DFT results

| compound | space group | theory | mean atomic volume [Å^3/atom] | expt. |
|---|---|---|---|---|
| orthorhombic lead monoxide | Pnma, No. 62 | r²SCAN+rVV10 | 19 | PbO (P4/nmm): volume = 19.63 Å³/atom (78 K, diffraction) |
| ThTi2O6 | C2/m | HSE06 hybrid DFT | 13 | volume = 12.86 Å³/atom (diffraction) |